crystal; space group; case; functional; remark; result; observed
germanium(IV) sulfide (GeS2); #122; +1.2% biaxial strain in the (110) plane; rev-vdW-DF2; doubtful: it relaxed to a cell whose proportions differ from the given one's by over 8%; volume 23.7 Å³/atom; unstrained GeS2 (I-42d): volume = 22.88 Å³/atom (diffraction)
CaScAu2Ga2; P-3m1; -; PET-OMAD-S (machine-learned potential); -; volume 19.7 Å³/atom; -
CuSiS3; #51; -; DFT (LDA); -; calculated band gap 0.00 eV; -
TaW4; #139; -; vdW-DF-cx; doubtful: it includes the strain energy of another functional's geometry; formation energy -0.08 eV/atom; -
CsNaCl2; #129; -; WC; -; hole mass (harmonic mean over directions) 1.758 m_e; -
RbKNb2O6; #160; -; DFT-PBEsol; -; volume 13.1 Å³/atom; -
HgPdAu6; #139; -; DFT-HSE06; -; calculated band gap 0.00 eV; -
VRh; #65; -; HISS; -; lowest optical phonon at the zone centre (negative if imaginary) 162.5 cm⁻¹; -
PbZn3Se2Te2; #8; -; DFT-PBEsol; doubtful; "mean electronic relative permittivity 9.516; long-wavelength refractive index (mean over directions) 3.085"; -
MgCd4Se2Te3; #160; -; DFT-PBEsol; -; calculated smallest direct gap 0.343 eV; -
SrCaRh2Ge2; #99; -; DFT-PBEsol; -; "elastic constant C33 39.23 GPa; elastic constant C44 33.93 GPa; Drude plasma energy (mean over directions) 3.583 eV; Drude plasma energy (in the basal plane) 3.463 eV; Drude plasma energy (along c) 3.812 eV; resistivity times mean free path, ρλ (mean over directions) 16.21 10⁻¹⁶ Ω m²"; -
tin monoselenide (SnSe); #156; +2.4% biaxial strain in the (0001) plane; r²SCAN+rVV10; -; lowest optical phonon at the zone centre (negative if imaginary) 139.8 cm⁻¹; -
SbAsP2; #8; -; r²SCAN+D3(BJ); -; "mean distance from As to its 3 nearest neighbours 2.375 Å; mean distance from Sb to its 3 nearest neighbours 2.566 Å"; -
WMoPt4; #123; +2.4% uniaxial strain along [001]; EAM (force field); without LO-TO splitting; highest zone-center phonon 179 cm-1; -
TiVC; #11; -; DFT-r2SCAN; -; "density 5.171 g/cm³; mean distance to the nearest neighbour 2.046 Å; lattice constant a 4.692 Å; lattice constant b 2.933 Å; lattice constant c 5.177 Å; β of the conventional cell 92.72 °"; -
La2W4Pb2SiGeC2; #107; -; DFT-r2SCAN; -; "density 11.54 g/cm³; mean distance to the nearest neighbour 2.412 Å; lattice constant a 6.048 Å; lattice constant c 12.21 Å; mean distance from Ge to its 5 nearest neighbours 2.613 Å; mean distance from Pb to its 5 nearest neighbours 2.869 Å"; -
NaGaSi; P63/mmc; -; rSCAN; -; hole mass (harmonic mean over directions) 0.191 m_e; -
MgHg4Se2Te3; I-4m2; -; PET-MAD-S 1.6 (machine-learned potential); -; formation energy -0.39 eV/atom; -
Ti2PdAg; #225; -; DFT-r2SCAN; -; "density of states within about 0.2 eV of the Fermi level 0.990 states/eV per atom; mean Fermi velocity 3.124 10⁵ m/s; spin polarisation near the Fermi level 32.61 %; largest spin moment on one atom 0.867 μB"; -
CoSnCl4F2; #2; -; PBEsol+DMFT; -; "largest lasting moment of a d shell in the paramagnet 2.875 μB; largest instantaneous moment of a d shell 2.902 μB"; -
Sn2PbSi5; P-42m; -; PET-MAD-S 1.6 (machine-learned potential); -; lowest optical phonon at the zone centre (negative if imaginary) 57.21 cm⁻¹; -
defect chalcopyrite manganese thiogallate; -; -; M05-2X; -; calculated band gap 5.73 eV; band gap = 3.75 eV (single crystal, along c, spectroscopic ellipsometry)
CaZnPb2As4; I-4; -; DFT-HSE06; doubtful: the gap is so narrow that the bands may be inverted; electron effective mass 0.03 m_e; -
WTi5N3; #156; -; DFT-PBEsol; -; lowest optical phonon at the zone centre (negative if imaginary) -71.73 cm⁻¹; -
Hg4ZnSe2Te3; #160; -1% biaxial strain in the (11-20) plane; DFT-PBEsol; -; lowest optical phonon at the zone centre (negative if imaginary) 16.28 cm⁻¹; -
Pb4SeS2Te; #65; -; MACE-MPA-0 (machine-learned potential); doubtful: the cell and its end members may not have kept one structure; energy of mixing from Pb4Se3Te and Pb4S3Te in the Cmmm structure 15.37 meV/atom; -
ZnCo2Ga; #225; -; N12; -; lowest optical phonon at the zone centre (negative if imaginary) 225.1 cm⁻¹; -
Ta5VSe4; #65; -; r²SCAN+rVV10; doubtful; density of states within about 0.4 eV of the Fermi level 0.491 states/eV per atom; -
BaAg2Te2; #139; -; DFT-r2SCAN; -; "density 6.856 g/cm³; mean distance to the nearest neighbour 3.053 Å; lattice constant a 4.416 Å; lattice constant c 15.11 Å; mean distance from the Te site to its 4 nearest neighbours 2.904 Å"; -
Li3As; Fm-3m; -; GW (G0W0 from PBE); -; calculated band gap 1.86 eV; -
MnSi4; #139; -; HSE12; -; calculated band gap 0.00 eV; -
ZrPdCuSn; F-43m; -; HSE12s; -; calculated band gap 0.00 eV; -